First-principles data

Al5BN6 (P-62m) was studied in rVV10, where its volumetric mass density equals 2.611 g/cc, its average nearest-neighbour interatomic distance equals 1.702 Å, its lattice constant a equals 5.277 Å, its unit-cell edge length c equals 6.058 Å, its mean separation ⟨d⟩ between boron and its 3 closest neighbors equals 1.524 Å and its mean separation ⟨d⟩ between aluminum and its 3 closest neighbors equals 1.811 Å.

Within DFT-PBEsol, a (0001) slab of β-trigermanium tetranitride (7.7 Å thin film) is found to have an electron affinity of 5.24 eV.

A neutral Ba vacancy in BaPtZnGa (R3m) (32-atom cell, from the pure elements) was studied in DFT-PBEsol, where its formation enthalpy equals 2.32 eV.

Within PBE+D4, zinc-blende CdSe (F-43m) is found to have an average electron effective mass of 0.05 m_0. Experiment gives CdSe (F-43m) an electron mass of 0.119 m_e (film, doped, 10.5 nm, 4.2 K, cyclotron resonance).

GeSb2Se4 (R3m) was studied in DFT-HSE06, where its computed band gap Eg equals 0.46 eV.

A (1 1 0) slab of osbornite (titanium(III) nitride) (13.5 Å thin film) was studied in DFT-PBE, where its specific surface energy equals 2.62 J m⁻².

Th2Al (I4/mcm) was studied in DFT-r2SCAN, where its DOS near EF (about ±0.2 eV) equals 0.886 states/eV per atom.

Within PET-OMat-S (machine-learned potential), a neutral vacant nitrogen site (VN) (next to 3 Nb and 3 Ta) in ordered Ta0.5Nb0.5N (P-3m1) (pure-element reservoirs, 32-atom supercell) is found to have a formation enthalpy of 2.08 eV.

Within MACE-MPA-0 (machine-learned potential), TiGe3As4O2 (P1) is found to have a Debye temperature ΘD from the average sound velocity of 215.8 K.

Within PET-MAD-S 1.6 (machine-learned potential), Ca3Ag3As2P (P-62m) is found to have a GH of 39.77 GPa, an isotropic Young's modulus in the Voigt–Reuss–Hill (VRH) scheme of 98.89 GPa, an elastic stiffness constant C11 of 114.2 GPa, an elastic stiffness constant C12 of 39.93 GPa, an elastic stiffness constant C13 of 37.16 GPa and an elastic stiffness constant C33 of 121.0 GPa.

Within DFT (LDA), a neutral carbon antisite on the silicon site (CSi) (site 2 of 4) in MoSi4C5 (P3m1) (pure-element reservoirs, 40-atom supercell) (remark: doubtful: it includes the strain energy of another functional's geometry) is found to have a formation enthalpy of 4.28 eV.

Zr substituting for Hf (site 2 of 3) in Hf5TiN6 (P-3m1) (1 in 20) was studied in PET-OMat-S (machine-learned potential), where its ΔE_sub equals 0.02 eV.